Formula & Symmetry & Case & Functional & Cell volume per atom [Å3/atom] & experimental value \\
\hline
monoclinic ordered Tl$_2$CTe$_{2.5}$Se$_{0.5}$ & C2 & - & PET-MAD-S 1.6 (machine-learned potential) & 31.9 & - \\
spinel nickel germanate & - & pressurized to 5 GPa & rigid-ion Morse (force field) & 9.9 & - \\
rhombohedral ordered Hg$_{0.5}$Cd$_{0.5}$S$_{0.5}$Te$_{0.5}$ & R3m & ε$_{biax}$ = +1% in the (0001) plane & DFT (r2SCAN) & 30.9 & - \\
monoclinic AgCu$_2$Ru$_5$ & Cm & - & PET-OMat-S (machine-learned potential) & 13.9 & - \\
quartz (silica) & P3$_2$21 & - & SCAN+rVV10 & 12.3 & volume = 12.58 Å³/atom (diffraction) \\
Dy2CuO4 & I4/mmm & - & DFT-PBEsol & 12.0 & - \\
hexagonal AgHF$_2$ (silver bifluoride) & P6$_3$/mmc & ε$_{biax}$ = +0.8% in the (0001) plane & MS1 & 14.6 & - \\
hexagonal CaPd$_3$Si$_2$ & P6/mmm & - & rMS-RPBEl & 17.1 & - \\
tetragonal Au$_3$Ga$_4$PdY$_2$ & P$\bar{4}$m2 & - & HSE12s & 19.4 & - \\
trigonal ordered Mg$_{0.25}$Hg$_{0.75}$Se$_{0.75}$Te$_{0.25}$ & P3m1 & ε$_{biax}$ = +1.5% in the (11$\bar{2}$0) plane & MS0 & 30.2 & - \\
RhIn3 & P42/mnm & at 4 GPa & DFT (r2SCAN) & 21.3 & - \\
hexagonal GaHf$_4$N$_2$Ni & P$\bar{6}$m2 & - & DFT-PBEsol & 14.6 & - \\
rhombohedral S$_2$ScSr & R$\bar{3}$m & - & mBEEF & 22.1 & - \\
wurtzite indium phosphide & - & - & GFN1-xTB (tight binding) & 26.7 & InP (F-43m): volume = 25.03 Å³/atom (diffraction) \\
trigonal ordered GaTe$_{0.125}$Se$_{0.5}$S$_{0.375}$ & P3m1 & ε$_{biax}$ = -2.4% in the (0001) plane & PET-OMAD-S+D3(BJ) (machine-learned potential) & 21.6 & - \\
WCo2Ni & P4/mmm & - & MS1 & 11.3 & - \\